{"compound": "(110) Cd1 F2 surface", "space_group": "#136", "system": "7.2 Å thick film", "measured": "Cd1 F2 (Fm-3m): ionisation energy 11.7 eV (photoemission threshold, Ar-sputtered and annealed surface, UPS)", "method": "HSE06", "ionization energy [eV]": 9.60}
{"compound": "Bi10 Ge3 Se2 Te21", "space_group": "#143", "system": "widely separated impurity pair", "method": "r2SCAN+rVV10", "remark": "doubtful: the reference from which the result counts may be unsound", "interaction energy of the pair (negative for attraction) [eV]": -0.210}
{"compound": "MgHf2Ir3", "space_group": "P4/mmm", "system": "(101) surface, 15.0 Å film", "method": "LDA", "remark": "doubtful: it includes the strain energy of another functional's geometry", "surface energy [J/m2]": 2.60}
{"compound": "Al2 As1 In2 Sb3", "space_group": "#5", "system": "Zn at the In position (Zn_In), 1-in-8 replacement", "method": "HSE06", "calculated widest gap near the Fermi level [eV]": 1.050, "calculated gap between filled and empty levels [eV]": 0.000}
{"compound": "Pd5 Te1", "space_group": "#65", "system": "neutral O interstitial defect (O_i), 36-atom supercell, Pd-rich conditions", "method": "HSE06", "remark": "doubtful: it includes the strain energy of another functional's geometry", "formation energy [eV]": 1.07}
{"compound": "Au1 In2", "space_group": "#225", "system": "W at the Au position (W_Au), 1-in-8 replacement", "method": "r2SCAN", "lattice constant a [Å]": 6.561, "mean distance from the doped site to its 8 nearest neighbours [Å]": 2.789, "change in volume per atom [%]": -0.578}
{"compound": "(110) Nb1 Ni1 O4 surface", "space_group": "#109", "system": "9.3 Å thick film", "method": "r2SCAN", "net magnetic moment [μB/atom]": 0.17}
{"compound": "(101) Co1 In2 surface", "space_group": "#140", "system": "6.3 Å thick film", "method": "PBEsol", "work function [eV]": 4.42}
{"compound": "Cd2 Hg3 S3 Se2", "space_group": "#44", "system": "Sb at the Se position (Sb_Se) (site 2 of 2), 1-in-6 replacement", "method": "LDA", "calculated gap between filled and empty levels [eV]": 0.000}
{"compound": "As2 Bi1 Sb1 Y4", "space_group": "#10", "method": "PET-OMat-S (machine-learned potential)", "volume [Å³/atom]": 27.6}
{"compound": "MgCd4O5", "space_group": "I4/m", "system": "(001) surface, 4.6 Å film", "method": "HSE06", "surface energy [J/m2]": 0.64}
{"compound": "ikunolite (Bi4S3)", "system": "neutral vacant S site (Va_S) (6-fold site), calculated in a cell of 28 atoms", "method": "r2SCAN+D3(BJ)", "density of states within about 0.4 eV of the Fermi level [states/eV per atom]": 0.254}
{"compound": "CrSb3Se8", "space_group": "R-3m", "method": "vdW-DF-C09", "net magnetic moment [μB/atom]": 0.16}
{"compound": "YIrZn", "space_group": "Cmcm", "method": "r2SCAN", "lattice constant a [Å]": 4.126, "lattice constant b [Å]": 9.894, "lattice constant c [Å]": 5.541, "density [g/cm³]": 10.18, "mean distance to the nearest neighbour [Å]": 2.709, "shortest distance between two atoms [Å]": 2.624}
{"compound": "N5 Sc4 Y1", "space_group": "#87", "method": "r2SCAN", "lattice constant a [Å]": 7.258, "lattice constant c [Å]": 4.609, "density [g/cm³]": 4.634, "mean distance to the nearest neighbour [Å]": 2.230, "shortest distance between two atoms [Å]": 2.211}
{"compound": "Pb2TiNbO6", "space_group": "Fm-3m", "system": "In substituting for Pb, 1 in 8", "method": "r2SCAN", "lattice constant a [Å]": 7.993, "mean distance from the doped site to its 12 nearest neighbours [Å]": 2.883, "change in volume per atom [%]": -0.117}
{"compound": "Hf6 Mn1 Zn5", "space_group": "#71", "method": "PBEsol", "elastic Debye temperature [K]": 281.2}
{"compound": "Ge2N2O", "space_group": "Cmc21", "system": "In substituting for Ge, 1 in 16", "method": "PBEsol", "net spin moment of the cell [μB]": 1, "largest spin moment on one atom [μB]": 0.185}
{"compound": "Bi1 Ga1 Zn1", "space_group": "#216", "system": "neutral Bi on the Ga site (Bi_Ga), pure-element reservoirs, 24-atom supercell", "method": "PET-OMat-S (machine-learned potential)", "formation energy [eV]": 0.50}
{"compound": "B1 Fe1", "space_group": "#63", "measured": "B1 Fe1 (Pnma): saturation moment per atom 0.56 μB (extrapolated to 0 K)", "method": "r2SCAN", "net magnetic moment [μB/atom]": 0.87}
{"compound": "(110) Pd1 Si1 Ti1 surface", "space_group": "#62", "system": "4.8 Å thick film", "method": "r2SCAN+D3(BJ)", "work function [eV]": 4.51}
{"compound": "Mo3 Se6 Te2 W1", "space_group": "#6", "system": "S at the Te position (S_Te) (next to 2 Mo and 1 W), 1-in-4 replacement", "method": "DD-PBE0", "calculated widest gap near the Fermi level [eV]": 1.157, "calculated gap between filled and empty levels [eV]": 1.157}
{"compound": "As1 Bi1 Hg1", "space_group": "#160", "method": "PBEsol", "remark": "without LO-TO splitting", "highest zone-center phonon frequency [cm-1]": 152}
{"compound": "(100) Ba1 Ge2 Mn2 surface", "space_group": "#139", "system": "4.0 Å thick film", "method": "PBEsol", "net magnetic moment [μB/atom]": 1.28}
{"compound": "(110) F6 Pb1 Zr1 surface", "space_group": "#67", "system": "12.5 Å thick film", "method": "r2SCAN+rVV10", "surface energy [J/m2]": 0.52}
{"compound": "rock-salt SnSe", "space_group": "#225", "measured": "volume 27.27 Å³/atom (diffraction)", "method": "r2SCAN", "volume [Å³/atom]": 27.1}
{"compound": "Au1 Ni3 Zn2", "space_group": "#123", "method": "r2SCAN", "volume [Å³/atom]": 12.4}
{"compound": "Rh2Ni", "space_group": "Pmmn", "method": "PBEsol", "calculated band gap [eV]": 0.00}
{"compound": "Sc2Pt7RhIn6", "space_group": "Pm", "method": "PET-OMat-S (machine-learned potential)", "shear modulus (Hill average) [GPa]": 18.09, "Young's modulus (Hill average) [GPa]": 51.95, "highest zone-centre vibration of the computed cell [cm⁻¹]": 223.1, "Poisson's ratio (Hill average)": 0.436, "longitudinal speed of sound in a polycrystal [km/s]": 3.498, "transverse speed of sound in a polycrystal [km/s]": 1.181}
{"compound": "Li2TeS3", "space_group": "P21/c", "system": "(001) surface, 7.7 Å film", "method": "PBEsol", "surface energy [J/m2]": 0.27}
{"compound": "Cd3SnS2TeSe", "space_group": "Pmm2", "method": "PET-OMat-S (machine-learned potential)", "energy of mixing from Cd3SnS2Se2 and Cd3SnS2Te2 in the Pmm2 structure [meV/atom]": 7.731}
{"compound": "Cu1 Rh9 Ti2", "space_group": "#123", "system": "neutral vacant Cu site (Va_Cu), calculated in a cell of 48 atoms", "method": "r2SCAN", "density of states within about 0.4 eV of the Fermi level [states/eV per atom]": 0.882}